ordered Mg0.25Zn0.75O (space group I4/mmm) / r²SCAN0 / theoretical max. energy gap near E_F 4.360 eV / theoretical energy separation between the highest filled and lowest empty states 4.360 eV; vs experiment: Mg0.25Zn0.75O (alloy, P63mc): band gap 3.83 eV (film, optical absorption)
Hg2SiS4 (space group I-4), S_Hg⁰ (site 2 of 2), 35-atom cell / DD-PBE0 / theoretical max. energy gap near E_F 1.983 eV / theoretical energy separation between the highest filled and lowest empty states 1.983 eV
M'-YTaO4, Sn_Ta, 1 in 4 / hybrid DFT (HSE06) / theoretical max. energy gap near E_F 4.867 eV / theoretical energy separation between the highest filled and lowest empty states 0.303 eV / net magnetic moment of the simulation cell (spin only) 1 μB / largest atomic spin magnetic moment 0.311 μB; vs experiment: YTaO4 (P2/c): optical gap 5.1 eV (at an unstated temperature, from absorption and luminescence, on a powder)
Cs2Li2ZrSe4 (space group C222) / B3LYP / theoretical max. energy gap near E_F 3.863 eV / theoretical energy separation between the highest filled and lowest empty states 3.863 eV
Pt2S3Se, Sb substituting for S (site 3 of 3) in a sheet, 1 in 18 / hybrid DFT (HSE06) / theoretical max. energy gap near E_F 1.902 eV / theoretical energy separation between the highest filled and lowest empty states 0.000 eV
K2NiBr5 (space group I4mm), Te_Br (5-fold site), 1 in 20 / DFT (PBEsol) (remark: doubtful) / theoretical max. energy gap near E_F 0.246 eV
In2Ga3PAs4 (space group Cm) / hybrid DFT (HSE06) / theoretical max. energy gap near E_F 0.972 eV / theoretical energy separation between the highest filled and lowest empty states 0.972 eV
Cd3Zn2Se4Te (space group Cm) / hybrid DFT (HSE06) / theoretical max. energy gap near E_F 0.727 eV / theoretical energy separation between the highest filled and lowest empty states 0.727 eV
ilmenite NiTiO3, Ir_Ni, 1 in 8 / hybrid DFT (HSE06) / theoretical max. energy gap near E_F 2.319 eV / theoretical energy separation between the highest filled and lowest empty states 0.000 eV / net magnetic moment of the simulation cell (spin only) 13 μB / largest atomic spin magnetic moment 1.715 μB
Cu2CdGeTe4 (space group I-42m) / hybrid DFT (HSE06) / theoretical max. energy gap near E_F 0.751 eV / theoretical energy separation between the highest filled and lowest empty states 0.751 eV
LiBr (space group P42/mnm) / LAK / theoretical max. energy gap near E_F 5.607 eV / theoretical energy separation between the highest filled and lowest empty states 5.607 eV; vs experiment: LiBr (Fm-3m): optical gap 7.2 eV (lowest absorption peak)
Bi2InSe4I (space group C2/m) / r²SCAN-L / theoretical max. energy gap near E_F 1.341 eV / theoretical energy separation between the highest filled and lowest empty states 1.341 eV
Cd3HgZn2Te6 (space group P3m1), Cu_i⁰, 36-atom cell / DFT (r2SCAN) (remark: doubtful) / theoretical max. energy gap near E_F 0.661 eV
SrCuW2O8 (space group P-1), Ba_Sr, 1 in 4 / DFT (r2SCAN) / theoretical max. energy gap near E_F 1.369 eV / theoretical energy separation between the highest filled and lowest empty states 1.007 eV
Sr2SnO4 (space group P4_2/ncm), W_Sn, 1 in 4 / DFT-LDA (remark: doubtful: the moment doesn't fit the electron count, so bands are partly filled on this k-mesh) / theoretical max. energy gap near E_F 2.606 eV / theoretical energy separation between the highest filled and lowest empty states 0.000 eV; vs experiment: undoped Sr2SnO4 (Cmce): optical gap 4.6 eV (roughly, at an unstated temperature, by optical absorption)
Ba3Sr4O7 (space group Immm) / HSE12s / theoretical max. energy gap near E_F 4.033 eV / theoretical energy separation between the highest filled and lowest empty states 4.033 eV